Simulation summary

At the DD-r²SCANH level, a neutral S vacancy in Cs2Zn3S4 (Ibam) (36-atom cell) shows a calculated widest gap in the density of states around E$_{F}$ of 3.782 eV and a calculated HOMO-LUMO gap of 3.782 eV.
At the vdW-DF-C09 level, W substituting for Mg in orthorhombic MgGeN2 (Pna21) (1 in 8) shows a calculated widest gap in the density of states around E$_{F}$ of 2.452 eV and a calculated HOMO-LUMO gap of 0.000 eV. Experiment gives MgGeN2 (Pna21) a band gap of 4.28 eV (film, optical transmittance).
According to GGA-PBEsol, GaAl$_{2}$InBP$_{5}$ (Cm, monoclinic) has a ΔE$_{mix}$ vs. R3m InGa$_{3}$BP$_{5}$ and R3m InAl$_{3}$BP$_{5}$ of 2.992 meV atom⁻¹.
At the r²SCAN level, Nb4NiCu3 (Pmm2) shows a DOS within ~0.4 eV of E$_{F}$ of 0.651 states/eV per atom.
According to HISS, a substitutional hafnium impurity at the yttrium site in a sheet of Y$_{2}$CI$_{2}$ (1 in 14) (remark: doubtful) has a work function of 4.32 eV.
At the r²SCAN+SOC level, neutral antisite phosphorus on the tungsten sublattice in monoclinic WP$_{2}$ (36-atom cell) (remark: doubtful: the average over energy may be far from the value at the Fermi level itself, and can even change the other way) shows a DOS within ~0.4 eV of E$_{F}$ of 0.277 states/eV per atom.
At the GGA-PBEsol level, SrZnO2 (Pnma) shows a volume of 13.5 Å³/atom. Measurements on SrZnO2 (Pnma) find a volume of 13.90 Å³/atom (diffraction).
According to GGA-PBEsol, TbOCl (P4/nmm) has an enthalpy of formation of -3.10 eV/atom. As measured, TbOCl (P4/nmm) has a formation enthalpy of -985 kJ/mol, or -3.4 eV/atom (298 K).
At the GAM level, Pt$_{4}$Co$_{2}$CuFe$_{2}$ (C2/m, monoclinic) (remark: doubtful: it includes the strain energy of another functional's geometry) shows an enthalpy of formation of -0.10 eV/atom.
According to r²SCAN, Al$_{2}$Zn$_{2}$Mg(100) surface (I4/mmm, tetragonal) (9.7 Å film) has a work function of 4.25 eV.
According to DFT-LDA, the (11-20) surface of LaYP2 (R-3m) (10.2 Å film) (remark: doubtful: it includes the strain energy of another functional's geometry) has a surface energy of 1.53 J m⁻².
At the HSE level, a neutral S vacancy (next to 1 Hg and 3 Zn) in HgZnS2 (R3m) (28-atom cell) shows an average nearest-neighbor outward relaxation at the defect site of -0.043 Å and a maximum atomic displacement in the host lattice of 1.648 Å.
At the r²SCAN+SOC level, Br substituting for S in AgCu2TiS4 (I-42m) (1 in 16) shows a DOS within ~0.4 eV of E$_{F}$ of 0.603 states/eV per atom.
According to r²SCAN, BiNa$_{3}$(10$\bar{1}$0) surface (P$\bar{3}$c1, trigonal) (13.5 Å film) has an electron affinity χ of 3.33 eV.
At the GGA-PBEsol level, a substitutional zinc impurity at the palladium site in Pd$_{6}$Y$_{2}$B (Fm$\bar{3}$m, cubic) (1 in 24) shows a substitution energy E$_{sub}$ of 1.39 eV.
At the TASK level, a nanosheet of W$_{2}$Se$_{3}$Te (P2/m, monoclinic) (2 layers) shows an electron band mass of 0.39 mₑ.